Task: estimate the DFT (PBEsol) result for Sr(Cs) in PdCs2F4 (P4/mmm) (1 in 8).
Answer: net spin magnetization integrated over the cell 1 μ_B and largest local magnetic moment (spin contribution) 0.160 μ_B

Task: estimate the DFT (PBEsol) result for the (10-11) Rh4Ru surface (R-3m) (9.2 Å film).
Answer: DOS near EF (about ±0.2 eV) 1.411 states/eV per atom

Q: What does DFT (PBEsol) give for HfScAs (Pmm2)?
A: The volume is 19 Å³ per atom.

Measurements on MgGeO3 (Pbca) find an optical gap of 5.68 eV (polycrystal, 295 K, diffuse reflectance).
Task: estimate the M05 result for magnesium metagermanate ilmenite.
Answer: calculated width of the largest electronic gap close to EF 7.222 eV and calculated electronic gap between occupied and empty levels 7.222 eV

Q: What does DFT (PBEsol) give for L12 Ni3Cr?
A: The magnetic moment per atom is 0.5 Bohr magnetons per atom.

Q: What does DFT (PBEsol) give for Zn(Al) in AlAgSiS4 (I-4) (1 in 5)?
A: The calculated width of the largest electronic gap close to EF is 2.778 eV and the calculated electronic gap between occupied and empty levels is 0.000 eV.

Task: estimate the DFT (PBEsol) result for Te(Se) (4-fold site) in HgSn2Se3 (C2/c) (1 in 12).
Answer: lattice parameter a 6.109 Å, lattice parameter b 14.11 Å, lattice constant c 16.75 Å, mean dopant–neighbour distance over the 4 closest atoms 2.967 Å and ΔV_atom/V_atom 1.577 %

Q: What does r2SCAN meta-GGA give for a neutral Zr vacancy (13-fold site) in Zr6CoSn2 (P-62m) (27-atom cell, from the pure elements)?
A: The E_form is 2.6 eV.

Task: estimate the DFT (PBEsol) result for Fe substituting for Ni in Ni3In (P63/mmc) (1 in 18).
Answer: lattice parameter a 5.280 Å, lattice constant c 4.175 Å, mean dopant–neighbour distance over the 12 closest atoms 2.606 Å and ΔV_atom/V_atom 0.567 %

Q: What does HSE12s give for the (10-10) surface of Rb2LiTiCl6 (P-3m1) (18.1 Å film)?
A: The magnetic moment per atom is 0.1 Bohr magnetons per atom.

Q: What does HLE16 give for Na3BiO4 (I4/mmm)?
A: The strong-absorption onset (α = 10 μm⁻¹) is 1.492 eV, the optical reflectivity at a wavelength of 589 nm is 16.69 %, the refractive index n (λ = 589 nm) is 2.087, the optical constant k at λ = 589 nm is 0.701, the refractive index n (λ = 193 nm) is 1.621 and the optical constant k at λ = 193 nm is 0.725.

Task: estimate the BLYP result for Al25Te2P27 (Cm) (close pair) (remark: doubtful: it includes the strain energy of another functional's geometry).
Answer: pairwise interaction energy ΔE_int (positive = repulsive) -0.845 eV